Simulation summary

With DFT-LDA, we obtain for Ca2FeO3Br in P4/nmm (remark: not the ground state) a net magnetization of 0.62 μB per atom.
Calculations on MoCoGaC in P63mc with PET-OMat-S (machine-learned potential) yield a modulus of rigidity (Hill average) of 84.58 GPa, an E_VRH of 219.6 GPa, a ΔE (vs. P-3m1 phase) of -3.06 meV atom⁻¹, a Voigt-Reuss-Hill Poisson ratio ν_VRH of 0.298, an aggregate compressional wave velocity V_P of 6.008 km s⁻¹ and an isotropic aggregate V_S of 3.222 km s⁻¹.
Calculations on MgB2O4 in No. 87 with LMBJ (remark: doubtful) yield a directionally averaged hole effective mass (harmonic mean) of 5.464 m0.
With r2SCAN meta-GGA, we obtain for Ba4Hf3O10 in No. 139 (uniaxial [001] strain of -3%) an electron band mass of 0.51 m0.
With r2SCAN meta-GGA, we obtain for Ni3Fe in No. 139 a stiffness matrix element C12 of 170.6 GPa, a stiffness matrix element C13 of 167.6 GPa, a stiffness matrix element C33 of 296.4 GPa, a stiffness matrix element C44 of 131.3 GPa, a maximum site-projected spin moment of 3.135 μ_B and a Voigt-Reuss-Hill Poisson ratio ν_VRH of 0.298. Measurements on Ni3Fe (Pm-3m) find an ordered moment of 2.75 μB (for Fe, neutron diffraction).
With r2SCAN meta-GGA, we obtain for Mo4AuGeC2 in No. 187 a DOS within ~0.2 eV of E_F of 0.532 states/eV per atom, a modulus of rigidity (Hill average) of 75.76 GPa, an E_VRH of 204.5 GPa, a stiffness matrix element C11 of 328.6 GPa, a stiffness matrix element C12 of 142.4 GPa and a stiffness matrix element C13 of 195.1 GPa.
Calculations on Fe4IrRhSi2 in No. 115 with r2SCAN meta-GGA yield a net magnetization of 1.28 μB per atom.
Calculations on Ta2Co5NiAl4 in No. 139 with HSE12s yield a mean atomic volume of 12.0 Å^3/atom.
With HSE06+D3, we obtain for C2H18CdN2O12S2 in No. 2 (under biaxial strain of +0.8% in the (001) plane) a longest O bond length in the first coordination shell of 1.480 Å.
With optB86b-vdW, we obtain for TiNi2Ga in No. 123 (+1.6% biaxial (001) strain at constant perpendicular cell length) a DOS within ~0.2 eV of E_F of 0.836 states/eV per atom and a Fermi velocity averaged over the Fermi surface of 2.474 10⁵ m/s.
With r2SCAN meta-GGA, we obtain for Al3PAs2 in P-3m1 a DOS within ~0.2 eV of E_F of 0.315 states/eV per atom.
With DFT-LDA, we obtain for CeFe2Al3 in No. 191 (remark: doubtful: it includes the strain energy of another functional's geometry) an enthalpy of formation of -0.31 eV/atom.
Calculations on nevskite (BiSe) in P-3m1 (+4.5% shear strain between [11-20] and [0001]) with GFN1-xTB (tight binding) yield an elastic strain energy of 5.015 meV atom⁻¹ and a τ of 1.215 GPa.
Calculations on RbCuWO4 in No. 82 (under biaxial strain of +1.5% in the (001) plane) with HSE06 hybrid DFT yield a theoretical E_g^dir of 3.518 eV, an elastic strain energy of 0.738 meV atom⁻¹ and a mean in-plane stress (negative in compression) of 0.566 GPa.
With r2SCAN meta-GGA, we obtain for LaAu2ZnSb in No. 129 a crystal density of 10.55 g/cm3, an average nearest-neighbor distance of 2.807 Å, an a-axis length of 4.521 Å, a c-axis length of 11.09 Å and an average nearest-neighbor distance at the 5-coordinate Sb site of 2.774 Å.
With GLLB-SC, we obtain for LiCu2AgZrSe4 in No. 111 (under +4.5% shear between [001] and [100]) a theoretical E_g^dir of 2.752 eV.
With DFT (PBEsol), we obtain for TlPbI2Br in No. 47 (at 0.5 gigapascals) (remark: doubtful) an electron band mass of 0.53 m0.
With AM05, we obtain for Bi2FeAlO6 in P4/mmm a net magnetization of 0.17 μB per atom.
With r2SCAN meta-GGA, we obtain for KBiSn2O6 in R3 (on the lattice of KBiTi2O6) a median ħω of optical transitions of 8.204 eV.
With DFT (PBEsol), we obtain for ordered Ta0.5Nb0.5Si in No. 166 a theoretical energy gap of 0.00 eV.
With r2SCAN meta-GGA, we obtain for VNi2Si2 in No. 139 a net magnetization of 0.22 μB per atom.
Calculations on BaSrHfS4 in No. 65 with BLYP (remark: doubtful) yield a directionally averaged hole effective mass (harmonic mean) of 0.858 m0.
With DFT-LDA, we obtain for Ba2Cu2STeF2 in No. 99 (remark: doubtful: it includes the strain energy of another functional's geometry) an enthalpy of formation of -2.16 eV/atom.
Calculations on SnCdSSe in P2/m (-1.6% biaxial strain in the (001) plane) with PET-OMAD-S (machine-learned potential) yield a mean atomic volume of 22.7 Å^3/atom.